DFT results

| crystal | space group | case | method | remark | result | measured |
|---|---|---|---|---|---|---|
| Ba3SeO6 | R-3 | - | hybrid DFT (HSE06) | - | magnetic moment per atom 0.0 μ_B/atom | - |
| Cd1 In1 Sb1 Te1 (11-20) | #160 | - | RPBE | on (11−20), C nearest to In, O to Cd and Sb | RPBE dissociative adsorption energy of CO₂ (adjacent fragments) 1.90 eV | - |
| KLiS | P4/nmm | - | r²SCAN+rVV10 | - | shear modulus G 19 GPa; Young's modulus 49 GPa | - |
| Cu2 Sn2 Sr1 (20-1) | #12 | - | DFT (r2SCAN) | - | surface energy per unit area 0.9 J m⁻² | - |
| Ga3 O7 P1 | #160 | - | derived from HSE06, and from the study of self-trapping (r²SCAN+rVV10, with the carrier's self-interaction removed), with any spin-orbit correction | - | calculated band gap (including any spin-orbit correction) minus the self-trapped hole level depth 3.22 eV | - |
| pyrochlore Tl₂Pt₂O₇ | - | - | hybrid DFT (HSE06) | - | minimum vertical separation between the two lowest conduction bands near the CBM (HSE06, up to 5 eV) 1.44 eV | - |
| Ag3 Bi1 Se3 | #161 | - | r²SCAN+rVV10 | - | shear modulus G 11 GPa; Young's modulus 30 GPa | - |
| Al1 Ni2 Tb1 (0001) | #194 | - | RPA, on RPBE's structures | - | CO adsorption energy (RPA) -2.03 eV | - |
| Ac5GeTe4 | I4/m | - | r²SCAN+rVV10 | - | magnetic moment per atom 0.0 μ_B/atom | - |
| B32 In15 Ir32 Pt1 | #12 | - | DFT (r2SCAN) | - | theoretical density 13.91 g/cm^3; E_hull (compound itself excluded from the hull) 16 meV per atom; cohesive energy 6.07 eV/atom; N(E_F) 0.24 per eV per atom | - |
| Sc2S3 | Fddd | - | DFT (r2SCAN) | - | formation energy per atom -2.2 eV/atom | formation enthalpy = -2.4284 eV/atom (298 K) |
| Be3 Pd1 (112) | #139 | - | DFT (r2SCAN) | on (112), O next to Be, H to Pd | r²SCAN barrier height ΔE‡ for dissociating adsorbed H₂O 0.67 eV; H₂O dissociation TS energy (r2SCAN) -0.003 eV | - |
| As1 Ru1 Te1 | #14 | - | DFT (r2SCAN) | - | theoretical density 8.43 g/cm^3; E_hull (compound itself excluded from the hull) -50 meV per atom; cohesive energy 4.29 eV/atom | density = 8.58 g/cm³ (arsenopyrite type, 298 K, X-ray density) |
| Ga1 Pd1 | #62 | no spin | DFT (r2SCAN) | - | formation energy per atom -0.6 eV/atom | Ga1 Pd1 (P213): formation enthalpy = -143 kJ/mol (give or take 0.024, by high-temperature direct synthesis calorimetry) |
| C4 Hf2 Ti3 (31-2) | #12 | slab: large | BEEF-vdW, on RPBE's structures | - | BEEF-vdW hydrogen adsorption energy E_ads -0.87 eV | - |
| Nb4 Ru1 (11-20) | #166 | - | DFT (r2SCAN) | - | work function Φ 4.4 eV | - |
| Ba2 H1 Sb1 | #129 | - | r²SCAN+rVV10 | - | magnetic moment per atom 0.0 μ_B/atom | - |
| C3 Hf4 Sb1 | #194 | - | DFT (r2SCAN) | - | formation energy per atom -1.0 eV/atom | - |
| Hf7As4 | C2/m | - | DFT (r2SCAN) | - | theoretical density 12.22 g/cm^3; E_hull (compound itself excluded from the hull) 5 meV per atom; cohesive energy 6.04 eV/atom; N(E_F) 0.44 per eV per atom | - |
| O1 S8 | #29 | Liᵢ | the study of a defect in DD-RSH-CAM (with r²SCAN+rVV10's lattice and size correction) | - | E_C − E_D (DD-RSH-CAM) 1.38 eV; E_A − E_VBM of the defect (DD-RSH-CAM) 3.33 eV; depth of the deepest CTL from the closest band edge (DD-RSH-CAM functional) 1.38 eV | - |
| Bi1 Nb1 Ti2 | #123 | - | DFT (r2SCAN) | - | shear modulus G 62 GPa; Young's modulus 161 GPa | - |
| Mo4 O15 Pr2 (001) | #2 | - | DFT (r2SCAN) | - | H₂ adsorption energy ΔE_ads in the molecular state from r2SCAN -0.15 eV | - |
| Cu7 Li1 P16 | #1 | no spin | DFT (r2SCAN) | - | atomic volume 16 Å³/atom | - |
| Ga1 Hg17 Mg18 S36 | #5 | - | r²SCANh | - | calculated band gap 0.0 eV | - |